Calculated properties

When Bi₂S₃ in C2/m is calculated with PBE+D3(BJ), the volume is 26 Å³/atom. When Bi2S3 (Pnma) is measured, the volume is 24.91 Å³/atom (diffraction). When KSbSe₂ in P2/c is calculated with PBE, the volume is 35 Å³/atom. When KSbSe2 (P-1) is measured, the volume is 30.48 Å³/atom (diffraction). When Ni₃Fe₄Pd₂Co₃ in P321 is calculated with PBE, the volume is 12 Å³/atom. We ran optB88-vdW on Ge₂SSe in Pmc2₁ and found that its volume is 24 Å³/atom. When face-centered cubic Pt is calculated with PW91, the volume is 16 Å³/atom. When it is measured, the volume is 15.08 Å³/atom (diffraction). We ran PET-OMat-S+D3(BJ) (machine-learned potential) on MgCd₂Se₃ in P6₃mc and found that its volume is 28 Å³/atom. We ran PBE+D3(BJ) on Bi₂Sb₂TeS₅ in Cm and found that its volume is 26 Å³/atom. We ran PBE+D3(BJ) on α-TiNI and found that its volume is 20 Å³/atom. In experiments on it, the volume is 20.68 Å³/atom (diffraction). We ran PBE on Ta₃Nb₃C₅N in Pm and found that its volume is 12 Å³/atom. We ran PBE+D3(BJ) on 3R-WS₂ and found that its volume is 17 Å³/atom. In the lab, it shows a volume of 17.74 Å³/atom (diffraction). When NaLi7F8 in Fm-3m is calculated with SevenNet-0+D3(BJ) (machine-learned potential), the volume is 9 Å³/atom. We ran PBE on HfSiO₄ in Pmmm and found that its volume is 11 Å³/atom. In the lab, HfSiO4 (I41/amd) shows a volume of 10.73 Å³/atom (diffraction). We ran SevenNet-0 (machine-learned potential) on LaSbTe in P4/nmm and found that its volume is 32 Å³/atom. When Mg3Sn in P63/mmc is calculated with r2SCAN, the volume is 22 Å³/atom. We ran PBEsol on Zr₂CN in P4/nmm and found that its volume is 12 Å³/atom. When SnPbSe₂ in P4/mmm is calculated with PBEsol, the volume is 27 Å³/atom. We ran PBE+D3(BJ) on α-HfNBr and found that its volume is 21 Å³/atom. Experiment gives HfNBr (Pmmn) a volume of 21.12 Å³/atom (diffraction). When SnSSe in C2/m is calculated with PET-OMat-S+D3(BJ) (machine-learned potential), the volume is 24 Å³/atom. We ran PBEsol on low cristobalite (SiO₂) and found that its volume is 15 Å³/atom. Experiment gives SiO2 (P41212) a volume of 14.35 Å³/atom (diffraction). We ran SevenNet-l3i5+D3(BJ) (machine-learned potential) on In2SeS in Cm and found that its volume is 28 Å³/atom. We ran r2SCAN on AlI₃O₉ in P6₃ and found that its volume is 14 Å³/atom. When beta-GaTe is calculated with r²SCAN+D3(BJ), the volume is 30 Å³/atom. As measured, GaTe (C2/m) has a volume of 29.94 Å³/atom (diffraction). When ThPTe in P4/nmm is calculated with SevenNet-l3i5 (machine-learned potential), the volume is 26 Å³/atom. We ran PBE+D3(BJ) on YTaSe₅S in Pm and found that its volume is 22 Å³/atom. We ran LDA on Sn₂SeS in P4/mmm and found that its volume is 24 Å³/atom. When Ag₂AlF₅ in P4/mmm is calculated with PET-MAD-S 1.6 (machine-learned potential), the volume is 14 Å³/atom. We ran PET-OMat-S+D3(BJ) (machine-learned potential) on NaLi₂Cu₃Cl₆ in P31m and found that its volume is 20 Å³/atom. When WMoGeSi₃ in Amm2 is calculated with r2SCAN, the volume is 14 Å³/atom. We ran MACE-MPA-0 (machine-learned potential) on HfTiO4 in P2/c and found that its volume is 13 Å³/atom. When GeSn₂SiO₈ in P3 is calculated with PBE, the volume is 21 Å³/atom. We ran PET-OMat-S (machine-learned potential) on L12-ordered CoPd₃ and found that its volume is 14 Å³/atom. We ran PBE on CaTi₂O₅ in Pmmn and found that its volume is 13 Å³/atom.